Simulation summary

HISS+SOC predicts that PdSe2Br2Cl4 (P-1) (under 6 GPa pressure) (remark: doubtful: the cells may differ in a second way, such as a distortion that only some of them made, so their differences needn't come from the stated change) has a calculated E_g (direct) of 2.860 eV.
r2SCAN+D3(BJ)-ATM predicts that Y6C3Se2S (C2/m) (under biaxial strain of +1% in the (001) plane) has a calculated band gap of 0.15 eV.
DFT (PBEsol) gives the Zn-Ni-Ga compound ZnNi2Ga (P4/mmm) a bulk modulus B of 173 GPa.
SG4 gives ZnCdGe2P3As (P1) (remark: doubtful: it includes the strain energy of another functional's geometry) a ΔH_f of -0.09 eV per atom.
r2SCAN meta-GGA gives tantalum phosphide (Ta3P5) (Cmcm) (under biaxial strain of +1.5% in the (010) plane) a length of lattice vector a of 4.999 Å, a unit cell dimension b of 11.30 Å, a lattice constant c of 10.94 Å, a density of 7.501 g cm⁻³, an avg. NN distance r_NN of 2.433 Å and a shortest Ta–X distance (X in the first shell) of 2.495 Å.
Measurements on unstrained Ti2Pd (I4/mmm) find a volume of 16.00 Å³/atom (diffraction). r2SCAN meta-GGA gives C11b Ti2Pd (under biaxial strain of -0.75% in the (110) plane) an average volume per atom of 15.8 A^3/atom.
DFT (PBEsol) gives the Pt-Au-Al compound PtAuAl4 (P4/mmm) (remark: doubtful: the k-mesh, or the interpolation on it, may be too coarse) a largest normal-mode wavenumber at the simulation cell's Brillouin-zone center of 335.3 cm^-1.
HSE03 predicts that LaMn2Ge2N (Cmmm) (+2% biaxial strain in the (001) plane) has a calculated band gap of 0.00 eV.
DFT (PBEsol) gives Co2P2SeS (P21) a static k value of 28.8.
DFT-LDA gives Bi3O4Br (P4/mmm) a stiffness matrix element C33 of 84.68 GPa, a stiffness matrix element C44 of 28.70 GPa, an isotropic Poisson ratio (VRH) of 0.282, a polycrystalline P-wave velocity of 3.701 km s⁻¹, a polycrystalline transverse sound velocity of 2.039 km s⁻¹ and a Debye temperature from elastic wave velocities of 262.2 K.
r2SCAN+D3(BJ) predicts that yttrium aluminum oxide (YAl3O6) (R3) (+2.25% uniaxial strain parallel to [0001]) (remark: without LO-TO splitting) has a highest-frequency Γ mode without LO–TO splitting of 765 cm^-1.
HSE06 hybrid DFT gives SrMg2Zn2Ga2 (R-3m) an electronic density of states near the Fermi level (within about 0.2 eV) of 0.215 states/eV per atom.
DFT (PBEsol) predicts that scandium ruthenium cobalt carbide (ScRuCo2C) (P4/mmm) (under biaxial strain of +2% in the (001) plane) has a minimum optical phonon frequency ω_min at the Γ point (imaginary modes negative) of 153.2 cm^-1.
As measured, unstrained KNbO3 (P4mm) has a volume of 12.98 Å³/atom (diffraction). DFT (PBEsol) gives rhombohedral KNbO3 (R3m) (+1.5% uniaxial strain along [1-100]) an average volume per atom of 12.9 A^3/atom.
r2SCAN meta-GGA predicts that the Ir-Co-Al-Ga compound Ir2Co4AlGa5 (I4/mmm) has a minimum optical phonon frequency ω_min at the Γ point (imaginary modes negative) of 89.68 cm^-1.
HSE06 hybrid DFT gives rubidium hexafluorotitanate (Rb2TiF6) (Fm-3m) a calculated band gap of 7.34 eV.
DFT (PBEsol) predicts that lanthanum titanium nickel germanide (LaTiNi2Ge2) (P-3m1) has a stiffness matrix element C33 of 174.7 GPa, a stiffness matrix element C44 of 61.01 GPa, a direction-averaged Drude plasma frequency of 3.332 eV, a bare in-plane plasma frequency ω_p,ab of 3.279 eV, a free-carrier plasma energy in the c direction of 3.437 eV and a direction-averaged ρλ of 16.59 10⁻¹⁶ Ω m².
OFR2 gives ordered Sr0.25Ca0.75O (Pm-3m) an average volume per atom of 14.5 A^3/atom.
HSE06 hybrid DFT gives Ag2HgSiSe4 (I-42m) an average volume per atom of 26.0 A^3/atom.
r2SCAN meta-GGA gives copper cadmium indium selenide (CuCd2InSe4) (Cm) a length of lattice vector a of 15.67 Å, a unit cell dimension b of 4.220 Å, a lattice constant c of 7.291 Å, a density of 5.596 g cm⁻³, an avg. NN distance r_NN of 2.529 Å and a cell angle beta (conventional cell) of 117.7 deg.
DFT (PBEsol) gives lead sulfide (Pb6S5) (C2/m) a bulk modulus B of 45 GPa.
r2SCAN meta-GGA gives the In-Al compound InAl2 (R-3m) a ΔH_f of 0.26 eV per atom.
DFT (PBEsol) gives scandium silver sulfide (Sc5AgS8) (F-43m) a minimum optical phonon frequency ω_min at the Γ point (imaginary modes negative) of 81.24 cm^-1 and a refractive index difference n_e − n_o of 0.000.
mBJ predicts that FrNa2TaO4 (I-42m) (remark: doubtful) has a m_h* (harmonic average over directions) of 2.401 mₑ.
B3PW91 predicts that SnPbSSe (Cm) (remark: doubtful: it includes the strain energy of another functional's geometry) has a mixing energy relative to Pb2SSe and Sn2SSe in the C2/m structure of -7.555 meV/atom.
HISS gives ordered ZrIn0.5Ga0.5 (P4/mmm) (remark: without LO-TO splitting) a highest-frequency Γ mode without LO–TO splitting of 226 cm^-1.
vdW-DF-cx gives strontium yttrium fluoride (SrY2F8) (C2/m) an average volume per atom of 13.2 A^3/atom.
evGW0@PBEsol predicts that MgZnGeSeS3 (P1) has a calculated band gap of 3.50 eV.
r2SCAN meta-GGA predicts that the Co-Ni-Al compound CoNi2Al3 (P-3m1) has a calculated band gap of 0.00 eV.
vdW-DF predicts that AgBiF4 (I41/amd) has a ΔH_f of -2.19 eV per atom.
r2SCAN meta-GGA gives the Au-In-Sn compound Au2In3Sn (P-4m2) an electrical resistivity at 300 K of 12.9 μΩ cm.
DFT-LDA predicts that Sn3Ge2Si (P3m1) has a ΔH_f of 0.08 eV per atom.